AM05 gives a (1 1 0)-oriented GeAlAsSe surface (space group P4/mmm, tetragonal) (16.4 Å thick) a work function of 4.1 eV.
PBE+D3 predicts that Na3Li5Se4 (space group P-43m, cubic) has an electron effective mass of 0.27 electron masses.
r2SCAN predicts that Bi replacing Mn in MnS (space group I-4m2, tetragonal) (1 of 16 replaced) has a lattice constant a of 3.962 Å, a lattice constant c of 5.561 Å, a mean distance from the doped site to its 4 nearest neighbours of 2.749 Å and a change in volume per atom of 2.514 %.
PBE+D3(BJ) predicts that In2SeS (space group Pm, monoclinic) has a hole mass (harmonic mean over directions) of 0.175 m_e.
As measured, bulk In3PAs2 (alloy, F-43m) has a band gap of 0.7 eV (0 K, transmission edge and photoluminescence). PBE gives a (11-20)-oriented In3PAs2 surface (space group P3m1, trigonal) (8.6 Å thick) a calculated band gap of 0.9 eV.
When the (110) surface of GaP (F-43m) is measured, the electron affinity is 3.45 eV (single crystal, (110) face, cleaved surface, approximate preliminary value, photoemission). HSE06@PBE gives the (110) surface of zinc-blende GaP (space group F-43m) (7.8 Å film) an electron affinity of 3.9 eV.
PBE+rVV10L predicts that Bi replacing Te (next to 3 Ta) in ScTaSe2Te2 (space group P3m1, trigonal) (25% Bi substitution) has a density of states within about 0.4 eV of the Fermi level of 0.522 states/eV per atom.
rev-vdW-DF2 gives a neutral missing Ge atom in GeSb2Se2Te2 (space group R3m, rhombohedral) (28 atoms/cell) a mean outward shift of the defect site's first shell of neighbours of -0.050 Å and a largest shift of a host atom of 0.192 Å.
PBEsol predicts that a neutral Si vacancy (site 1 of 4) in SiGe (space group P3m1) (32-atom cell, Si-rich) (remark: doubtful: it includes the strain energy of another functional's geometry) has a formation energy of 2.5 eV.
PBE gives CeAsS (space group P4/nmm, tetragonal) a density of states within about 0.2 eV of the Fermi level of 1.860 states/eV per atom, a spin polarisation near the Fermi level of 82.78 % and a largest spin moment on one atom of 0.587 μB.
PBE0@PBE predicts that a sheet of Zr2Se3S3 (space group Pm) (1 layer) has a calculated smallest direct gap of 2.073 eV.
PBEsol predicts that the (010) surface of TiMo (space group Cmmm) (9.2 Å film) has a work function of 4.7 eV.
PBE predicts that a (11-20)-oriented AlGaN2 surface (space group P3m1, trigonal) (7.9 Å thick) has a surface energy of 1.9 J/m².
HSE06+D3(BJ)-ATM predicts that a (1 1 0)-oriented chalcopyrite-type NaPN2 surface (7.0 Å thick) has an ionization energy of 6.1 eV.
MACE-MPA-0 (machine-learned potential) gives a neutral H interstitial in hexagonal close-packed Al (pure-element reservoirs, 48-atom supercell) a formation energy of 0.6 eV.
PBEsol gives a (0 1 0)-oriented Pb2ZrTiO6 surface (space group Amm2, orthorhombic) (8.0 Å thick) an ionization energy of 5.5 eV.
PBE0@PBE gives a (10-10)-oriented MgZnO2 surface (space group R-3m, rhombohedral) (5.2 Å thick) an ionization energy of 5.8 eV.
PBEsol predicts that HfZrTiN3 (space group P3m1, trigonal) (with +3% equibiaxial strain applied parallel to (0001)) has a density of states within about 0.4 eV of the Fermi level of 0.365 states/eV per atom.
PET-MAD-S 1.6 (machine-learned potential) gives AgGaSSe (space group Cc, monoclinic) a volume of 23 Å³ per atom.
PBEsol predicts that the (010) surface of GeSc2Se2Te2 (space group Imm2) (14.2 Å film) has a surface energy of 0.3 J/m².
In the lab, BTaO4 (I41/amd) shows a = 6.213, c = 5.486 Å (zircon type). PBEsol gives behierite (BTaO4) a lattice constant a of 6.227 Å and a lattice constant c of 5.486 Å.
rev-vdW-DF2 predicts that Bi substituting for Pt (site 2 of 3) in Pt3TeSe5 (space group P3m1) (1 in 12) has a substitution energy of 0.9 eV.
PBEsol gives a (1 1 1)-oriented Be3Mn surface (space group Pm-3m, cubic) (9.3 Å thick) a magnetic moment of 0.1 μB per atom.
Experiment gives GeBiSbTe4 (trigonal, R-3m) a band gap of 0.2 eV. HSE06 gives GeBiSbTe4 (space group Pm, monoclinic) (remark: doubtful: the step to a band edge, which was taken from another method's bands, may not hold here) a calculated smallest direct gap of 0.531 eV.
PBE gives the (001) surface of NiSbS (space group P213) (6.0 Å film) a mean distance to the nearest neighbour of 2.354 Å, a distance between the film's outermost nuclei of 4.484 Å and a shortest distance between two atoms of 2.231 Å.
PBE gives a (11-20)-oriented CaTlScN2 surface (space group R3m, rhombohedral) (3.4 Å thick) an ionization energy of 3.0 eV.
PBEsol gives P replacing Si in Ge2SiC (space group P-4m2, tetragonal) (1 of 8 replaced) a substitution energy of -0.4 eV.
PBE predicts that InAl2BP4 (space group Pm, monoclinic) has a mean distance from In to its 4 nearest neighbours of 2.511 Å.
In experiments on ZnSe (F-43m), the electron affinity is 4.09 eV (approximate value). LDA predicts that a (10-10)-oriented wurtzite ZnSe surface (space group P63mc, hexagonal) (3.5 Å thick) has an electron affinity of 3.7 eV.
HSE06@PBE predicts that the (11-20) surface of Ga3P2As (space group P3m1) (3.9 Å film) has a calculated smallest direct gap of 2.660 eV.
SevenNet-0 (machine-learned potential) predicts that Si has a highest zone-centre vibration of the computed cell of 416.8 cm⁻¹.
PBEsol gives Mo3WSi8 (space group Immm, orthorhombic) a lattice constant a of 4.520 Å, a lattice constant b of 7.821 Å, a lattice constant c of 9.038 Å, a density of 7.239 g/cm³, a mean distance to the nearest neighbour of 2.586 Å and a shortest distance between two atoms of 2.574 Å.